{"compound": "orthorhombic P (phosphorus)", "space_group": "Cmce, orthorhombic", "system": "biaxially strained by -0.5% in the (010) plane", "method": "PBE+D3(BJ)", "remark": "without LO-TO splitting", "highest zone-center phonon frequency [cm-1]": 466, "lab value": "unstrained P (orthorhombic A17 black phosphorus, Cmce): highest zone-centre phonon 467 cm⁻¹ (Raman)"}
{"compound": "TaSe2", "system": "sheet", "method": "optB88-vdW", "remark": "without LO-TO splitting", "highest zone-center phonon frequency [cm-1]": 251}
{"compound": "Sc3InAlN5", "space_group": "Cm", "method": "SevenNet-l3i5+D3(BJ) (machine-learned potential)", "remark": "without LO-TO splitting", "highest zone-center phonon frequency [cm-1]": 649}
{"compound": "rutile niobium dioxide", "space_group": "P4₂/mnm, tetragonal", "method": "MACE-MPA-0 (machine-learned potential)", "remark": "without LO-TO splitting", "highest zone-center phonon frequency [cm-1]": 534}
{"compound": "trigonal ScInAlN₃", "space_group": "P3m1, trigonal", "system": "cell parameters taken from ScInGaN₃", "method": "DFT (PBEsol)", "remark": "without LO-TO splitting", "highest zone-center phonon frequency [cm-1]": 635}
{"compound": "cubic ordered Al₀.₇₅In₀.₂₅P", "space_group": "P4̄3m, cubic", "system": "cell parameters taken from InGa₃P₄", "method": "DFT (PBEsol)", "remark": "without LO-TO splitting", "highest zone-center phonon frequency [cm-1]": 429}
{"compound": "tetragonal ordered InP₀.₅As₀.₅", "space_group": "P4̄m2, tetragonal", "system": "biaxially strained by +2.4% in the (001) plane", "method": "revTPSS", "remark": "without LO-TO splitting", "highest zone-center phonon frequency [cm-1]": 283}
{"compound": "tetragonal In₂GaSb₃", "space_group": "I4̄m2, tetragonal", "method": "PET-OMat-S (machine-learned potential)", "remark": "without LO-TO splitting", "highest zone-center phonon frequency [cm-1]": 190}
{"compound": "lonsdaleite-type tin", "method": "DFT (PBEsol)", "remark": "without LO-TO splitting", "highest zone-center phonon frequency [cm-1]": 190, "lab value": "Sn (β-Sn, I41/amd): highest zone-centre phonon 126.6 cm⁻¹ (Γ5 mode, zero-pressure value of fit to pressure data, Raman spectroscopy)"}
{"compound": "rhombohedral ordered Zr₀.₇₅Hf₀.₂₅O₂", "space_group": "R3̄m, rhombohedral", "method": "SevenNet-0 (machine-learned potential)", "remark": "without LO-TO splitting", "highest zone-center phonon frequency [cm-1]": 600}
{"compound": "cubic ordered Zn₀.₂₅Cd₀.₇₅Te", "space_group": "P4̄3m, cubic", "system": "uniaxially strained by -2.4% along [110]", "method": "MACE-MPA-0 (machine-learned potential)", "remark": "without LO-TO splitting", "highest zone-center phonon frequency [cm-1]": 152}
{"compound": "Ba2TiRuO6", "space_group": "P4/mmm", "method": "SevenNet-l3i5 (machine-learned potential)", "remark": "without LO-TO splitting", "highest zone-center phonon frequency [cm-1]": 587}
{"compound": "rhombohedral ordered CoGe₀.₂₅Si₀.₇₅", "space_group": "R3, rhombohedral", "system": "uniaxially strained by +1.5% along [0001]", "method": "MACE-MPA-0 (machine-learned potential)", "remark": "without LO-TO splitting", "highest zone-center phonon frequency [cm-1]": 399}
{"compound": "BaTiO3", "space_group": "Amm2", "system": "+1.5% uniaxial strain along [010]", "method": "DFT (PBEsol)", "remark": "without LO-TO splitting", "highest zone-center phonon frequency [cm-1]": 525, "lab value": "unstrained BaTiO3 (Amm2): highest zone-centre phonon 532 cm⁻¹ (Raman scattering)"}
{"compound": "Ba2AlTaO6", "space_group": "Fm-3m", "method": "SevenNet-0 (machine-learned potential)", "remark": "without LO-TO splitting", "highest zone-center phonon frequency [cm-1]": 739}
{"compound": "orthorhombic SiSe₂ (silicon diselenide)", "space_group": "Ibam, orthorhombic", "system": "(100) biaxial strain, ε_∥ = +1.5%, ε_⊥ = 0", "method": "PBE+D3(BJ)", "remark": "without LO-TO splitting", "highest zone-center phonon frequency [cm-1]": 487, "lab value": "unstrained SiSe2 (bulk chain structure of edge-sharing tetrahedra, Ibam): highest zone-centre phonon 515 cm⁻¹ (Raman)"}
{"compound": "rhombohedral Ti₂C (dititanium carbide)", "space_group": "R3̄m, rhombohedral", "method": "PET-OMat-S (machine-learned potential)", "remark": "without LO-TO splitting", "highest zone-center phonon frequency [cm-1]": 647}
{"compound": "orthorhombic MgAg₂", "space_group": "Immm, orthorhombic", "system": "uniaxially strained by -1.5% along [001]", "method": "PET-MAD-S 1.6 (machine-learned potential)", "remark": "without LO-TO splitting", "highest zone-center phonon frequency [cm-1]": 218}
{"compound": "orthorhombic TiAl (titanium aluminide)", "space_group": "Cmmm, orthorhombic", "method": "PET-OMAD-S (machine-learned potential)", "remark": "without LO-TO splitting", "highest zone-center phonon frequency [cm-1]": 307}
{"compound": "nickeline (nickel arsenide)", "system": "(101̄0) biaxial strain, ε_∥ = +2%, ε_⊥ = 0", "method": "DFT (PBE)", "remark": "without LO-TO splitting", "highest zone-center phonon frequency [cm-1]": 258}
{"compound": "orthorhombic CrTaO₄ (chromium tantalate)", "space_group": "Cmmm, orthorhombic", "method": "MACE-MPA-0 (machine-learned potential)", "remark": "without LO-TO splitting", "highest zone-center phonon frequency [cm-1]": 793}
{"compound": "rhombohedral W₃Ag", "space_group": "R3̄m, rhombohedral", "method": "MACE-MPA-0 (machine-learned potential)", "remark": "without LO-TO splitting", "highest zone-center phonon frequency [cm-1]": 155}
{"compound": "trigonal TlAlPAs", "space_group": "P3m1, trigonal", "method": "DFT (PBE)", "remark": "without LO-TO splitting", "highest zone-center phonon frequency [cm-1]": 357}
{"compound": "L10 iron platinum", "space_group": "P4/mmm, tetragonal", "system": "biaxially strained by -1% in the (001) plane", "method": "DFT (PBE)", "remark": "without LO-TO splitting", "highest zone-center phonon frequency [cm-1]": 232}